DFT results

Q: What does HSE06 give for NaAgIn2S4 (I-4)?
A: The calculated band-gap energy is 2.24 eV.

Q: What does HSE06 give for MnFeInGa (Pmmm, orthorhombic) (-3% biaxial strain parallel to (010))?
A: The magnetic moment per atom is 1.67 μB/atom.

Q: What does r²SCAN give for SrTiF$_{6}$ (strontium hexafluorotitanate) (Fm-3m, cubic) (same cell size and shape as SrSnF$_{6}$)?
A: The calculated min. direct gap is 5.317 eV.

Q: What does r²SCAN-L give for ilmenite-type zinc metatitanate?
A: The calculated min. direct gap is 3.191 eV.
Experiment gives it a band gap of 3.1 eV.

Task: estimate the r²SCAN result for Y$_{2}$RuCoZn (Imm2, orthorhombic) (remark: without LO-TO splitting).
Answer: maximum zone-center phonon frequency (no LO-TO splitting) 224 1/cm

Task: estimate the EAM (force field) result for PtCu$_{5}$ (P-62m, hexagonal).
Answer: second-order elastic constant C$_{44}$ 40.51 GPa, isotropic Poisson ratio (VRH) 0.334, longitudinal acoustic velocity (polycrystalline average) 4.223 km/s, polycrystalline transverse sound velocity 2.107 km/s and θ$_{D}$ from the mean sound velocity 309.8 K

Task: estimate the vdW-DF3-opt1 result for W$_{2}$Nb$_{2}$Ge$_{3}$Si$_{5}$ (P4mm, tetragonal).
Answer: mean atomic volume 14.6 Å^3/atom

Q: What does r²SCAN give for AgAuCuSbSe$_{4}$ (P222, orthorhombic)?
A: The density of states N(E) averaged over approximately E$_{F}$ ± 0.2 eV is 0.792 states/eV per atom.

Task: estimate the r²SCAN result for ScPt3Al2 (P4/mmm).
Answer: ρ$_{0λ}$ along c 20.56 10⁻¹⁶ Ω m²

Q: What does optB88-vdW give for FeCo$_{2}$Ni$_{5}$ (P2/m, monoclinic)?
A: The density of states N(E) averaged over approximately E$_{F}$ ± 0.4 eV is 1.206 states/eV per atom, the spin polarisation of the electronic states near the Fermi level is -58.96 % and the maximum local spin moment is 2.604 μ_B.

Q: What does MS1 give for MgWO4 (I41/a)?
A: The calculated min. direct gap is 3.186 eV.
Experiment gives MgWO4 (wolframite, P2/c) a band gap of 4.06 eV (direct, optical absorption).

Q: What does r²SCAN+rVV10 give for ZrMoCo$_{4}$ (F-43m, cubic)?
A: The density of states N(E) averaged over approximately E$_{F}$ ± 0.2 eV is 1.577 states/eV per atom.

Task: estimate the revPBE0 result for Lu2Si2O7 (C2/m).
Answer: calculated band-gap energy 7.40 eV
Experiment gives it an optical gap of 7.15 eV (10 K, exciton peak in synchrotron VUV luminescence excitation).

Q: What does r²SCAN give for ZnGaAl (F-43m) (remark: without LO-TO splitting)?
A: The maximum zone-center phonon frequency (no LO-TO splitting) is 232 1/cm.

Task: estimate the AM05+U result for Cu$_{3}$VS$_{3}$Se (R3m, rhombohedral) (+0.75% axial strain in the [11-20] direction).
Answer: strain energy per atom 0.168 meV atom⁻¹ and uniaxial stress (+ tensile, − compressive) 0.390 GPa

Q: What does HSE06 give for LiSrCuF6 (P312) (+2.25% uniaxial strain along [1-100]) (remark: without LO-TO splitting)?
A: The maximum zone-center phonon frequency (no LO-TO splitting) is 523 1/cm.